compound, symmetry, case, theory, result, experiment
pyrochlore Zr2Nd2O7, -, -, DFT-r2SCAN, volume 14.0 Å³/atom, volume 13.86 Å³/atom (diffraction)
GeV2O7, Pa-3, (100) surface, DFT-r2SCAN, ionization potential 8.83 eV, -
orthorhombic AlZnSbTe, Pmc2_1, -, DFT-HSE06, calculated band gap 2.04 eV, -
Mg2Ga2Se5, P-3m1, -, r²SCAN+rVV10, shear modulus 23 GPa; Young's modulus 57 GPa, -
monoclinic VPaO5, C2/c, -, r²SCAN+U, volume 17.1 Å³/atom, -
CaFe2O4-type Co2CaO4, -, -, Boltzmann equation in the hybrid HSE06, "share of the lattice thermal conductivity that is tunnelling between modes at 300 K by the Boltzmann equation in HSE06 2.00 %; ratio of the best direction's lattice thermal conductivity to the worst's at 300 K by the Boltzmann equation in HSE06 2.85; lattice thermal conductivity in its worst direction at 300 K by the Boltzmann equation in HSE06 18.30 W/(m K); mean width of the phonons, as a share of their frequency, at 300 K by the Boltzmann equation in HSE06 0.60 %; mean lattice thermal conductivity at 300 K by the Boltzmann equation in HSE06 29.89 W/(m K); mean lattice thermal conductivity in HSE06 at 300 K in grains of 20 nm 9.63 W/(m K)", -
monoclinic Zn3Au9Ba, C2/m, -, DFT-r2SCAN, magnetic moment 0.00 μB/atom, -
Bi4Te5S, R-3m, -, DFT-HSE06, calculated band gap 0.72 eV, -
rhombohedral As2Te2Se, R-3m, -, G0W0 from r²SCAN, calculated band gap by G0W0 to which the spectrum is moved 0.71 eV; calculated band gap by G0W0 0.71 eV, As2Te2Se (amorphous): optical gap 1.2 eV (absorption gap extrapolated to 0 K)
cubic V3Ta(100) slab, Fm-3m, -, DFT-r2SCAN, surface energy 2.46 J/m2, -
half-Heusler BiPdLa, -, temperature: 300, DFT-HSE06, lattice thermal conductivity along c at 300 K by the Boltzmann equation in HSE06 3.44 W/(m K), -
trigonal Al2Ca2Se5, P-3m1, -, r²SCAN+rVV10, density 3.79 g/cm³; energy above competing phases 85 meV/atom; cohesive energy 4.35 eV/atom, -